Within HSE06, SrBa (space group P-3m1) is found to have a calculated band gap of 0.00 eV. When GaInP2 (alloy, F-43m) is measured, the band gap is 1.9 eV (295 K). Within DD-r2SCANH, CuAu-type GaInP2 is found to have a calculated smallest direct gap of 1.812 eV. CoRuSc2 (space group Fm-3m) was studied in HSE06, where its density of states within about 0.2 eV of the Fermi level equals 0.447 states/eV per atom and its mean Fermi velocity equals 7.139 10⁵ m/s. Within r2SCAN, GaInSe3 (space group P63/mmc) is found to have a formation energy of -0.51 eV/atom. TaRbSCl4 (space group C2) was studied in LDA, where its volume equals 24.5 Å³/atom. Within EAM (force field), Cu3Ag5 (space group P4/mmm) (remark: without LO-TO splitting) is found to have a highest zone-center phonon of 202 cm-1. SnGe3 (space group P3m1) (-3% uniaxial deformation along [11-20], cell otherwise fixed) was studied in GFN1-xTB (tight binding), where its energy relative to the unstrained cell equals 7.487 meV/atom and its uniaxial stress, positive in tension equals -3.117 GPa. NbTa4TiC6 (space group P3m1) was studied in r2SCAN, where its lattice constant a equals 3.146 Å, its lattice constant c equals 15.38 Å, its density equals 11.80 g/cm³ and its mean distance to the nearest neighbour equals 2.217 Å. Within PBEsol, PbSnNb10 (space group C2/m) (uniaxially strained by -2.25% along [100]) is found to have a volume of 18.1 Å³/atom. Within optPBE-vdW, fergusonite TaLuO4 (space group C2/c) is found to have a calculated smallest direct gap of 4.150 eV. Within HSE06, IrAgSrGe2 (space group I-4m2) is found to have a formation energy of -0.37 eV/atom. In experiments on TaP (I41md), the highest zone-centre phonon is 411 cm⁻¹ (single crystal, Raman at room temperature). Within PBEsol, TaP (space group Pnma) (remark: without LO-TO splitting) is found to have a highest zone-center phonon of 399 cm-1.